Calculated properties

| Compound | Space group | Case | Functional | Result | measured |
|---|---|---|---|---|---|
| trigonal Zn8S7Se | P3m1, #156 | - | DFT-PBE | length of lattice vector a 3.873 Å; c 25.34 Å; mass per unit volume 4.170 g cm⁻³; mean nearest-neighbour (NN) spacing 2.363 Å | - |
| orthorhombic In4GaP5 | Imm2, #44 | ε_[001] = -3.6%, uniaxial | DFT-r2SCAN | length of lattice vector a 4.159 Å; unit cell dimension b 20.83 Å; c 5.606 Å; mass per unit volume 4.676 g cm⁻³; mean nearest-neighbour (NN) spacing 2.471 Å; shortest P–X distance (X in the first shell) 2.361 Å | - |
| tetragonal Sc4YN5 | I4/mmm, #139 | ε_[001] = +0.5%, uniaxial | DFT-PBEsol | length of lattice vector a 3.229 Å; c 22.85 Å; mass per unit volume 4.723 g cm⁻³; mean nearest-neighbour (NN) spacing 2.220 Å; shortest N–X distance (X in the first shell) 2.204 Å; distance from nitrogen to the furthest atom in its first coordination sphere 2.397 Å | - |
| monoclinic In2Si2O7 | C2/m, #12 | - | DFT (LDA) | length of lattice vector a 6.567 Å; unit cell dimension b 8.560 Å; c 4.704 Å; mass per unit volume 5.119 g cm⁻³; mean nearest-neighbour (NN) spacing 1.716 Å; angle between the a and c axes of the conventional cell 102.6 degrees | a = 6.626, b = 8.604, c = 4.707 Å (single crystal, 300 K, single-crystal X-ray diffraction, on the paper's own axes), density = 5112 kg/m³ |
| tetragonal Mn6IrNiN2 | P4/mmm, #123 | at p = 10 GPa | DFT (LDA) | length of lattice vector a 3.623 Å; c 7.234 Å; mass per unit volume 10.64 g cm⁻³; mean nearest-neighbour (NN) spacing 1.955 Å; shortest Ni–X distance (X in the first shell) 2.560 Å; distance from nickel to the furthest atom in its first coordination sphere 2.562 Å | - |
| cubic LaFe4Sb12 | Im-3, #204 | - | DFT-PBEsol | length of lattice vector a 9.054 Å; mass per unit volume 8.159 g cm⁻³; mean nearest-neighbour (NN) spacing 2.566 Å | a = 9.139 Å |
| Fe3SSe2 | P4/nmm | +0.8% biaxial strain in the (001) plane | rev-vdW-DF2 | length of lattice vector a 3.654 Å; c 15.69 Å; mass per unit volume 5.667 g cm⁻³; mean nearest-neighbour (NN) spacing 2.231 Å; shortest Fe–X distance (X in the first shell) 2.158 Å; distance from iron to the furthest atom in its first coordination sphere 2.584 Å | - |
| orthorhombic NiSi | Pmmn, #59 | - | DFT-r2SCAN | length of lattice vector a 2.948 Å; unit cell dimension b 3.284 Å; c 4.671 Å; mass per unit volume 6.374 g cm⁻³; mean nearest-neighbour (NN) spacing 2.335 Å; shortest Si–X distance (X in the first shell) 2.335 Å | a = 3.021 Å (synchrotron powder XRD, on the paper's own axes); NiSi (Pnma): density = 5.927 g/cm³ (X-ray) |
| monoclinic AlB5P6 | Cm, #8 | ε_[100] = +0.8%, uniaxial | DFT-PBE | length of lattice vector a 5.823 Å; unit cell dimension b 10.00 Å; c 5.772 Å; mass per unit volume 2.800 g cm⁻³; mean nearest-neighbour (NN) spacing 2.004 Å; shortest P–X distance (X in the first shell) 1.956 Å | - |
| NbCoAl | Amm2 | +1% uniaxial strain along [010] | DFT-PBEsol | length of lattice vector a 7.854 Å; unit cell dimension b 5.027 Å; c 8.357 Å; mass per unit volume 7.200 g cm⁻³; mean nearest-neighbour (NN) spacing 2.480 Å; shortest Nb–X distance (X in the first shell) 2.665 Å | - |
| GaAlAsSb | R3m | +2% biaxial strain in the (0001) plane | DFT-PBE | length of lattice vector a 4.331 Å; c 20.57 Å; mass per unit volume 4.373 g cm⁻³; mean nearest-neighbour (NN) spacing 2.562 Å; shortest Ga–X distance (X in the first shell) 2.611 Å; distance from gallium to the furthest atom in its first coordination sphere 2.691 Å | - |
| calcite-type GaBO3 | - | +1.2% biaxial strain parallel to (0001) | DFT-r2SCAN | length of lattice vector a 4.637 Å; c 14.08 Å; mass per unit volume 4.884 g cm⁻³; mean nearest-neighbour (NN) spacing 1.509 Å; shortest Ga–X distance (X in the first shell) 2.010 Å; distance from gallium to the furthest atom in its first coordination sphere 2.010 Å | unstrained GaBO3 (R-3c): a = 4.566, c = 14.176 Å (single crystal, 100 K, single-crystal X-ray diffraction) |